Within r2SCAN+U, LiMgZnCoMn$_2$O$_8$ (P2$_1$2$_1$2$_1$) is found to have a bulk modulus of 161 GPa.

BiSc$_2$AlTe$_5$ (P3m1) was studied in r2SCAN+rVV10, where its volume equals 31.5 Å³ per atom.

Within r2SCAN+rVV10, ZrV$_2$S$_5$ (P-1) is found to have a volume of 19.2 Å³ per atom.

the (01-12) CaPb(BO$_3$)$_2$ surface (R-3) was studied in r²SCAN, where its surface energy equals 0.83 J/m².

Experiment gives BaSiF6 (R-3m) a volume of 13.08 Å³/atom (diffraction). BaSiF6 (F-43m) was studied in r²SCAN, where its volume equals 15.8 Å³ per atom.

Ag$_2$TcBr$_6$ (P-31m) was studied in HSE, where its computed least direct gap equals 1.94 eV.

NbVO$_4$F$_2$ (Pna2$_1$) was studied in r2SCAN+rVV10, where its net magnetic moment equals 0.00 μB per atom.

YThCo2Sn2 (P4/nmm) was studied in r²SCAN, where its bulk modulus equals 77 GPa.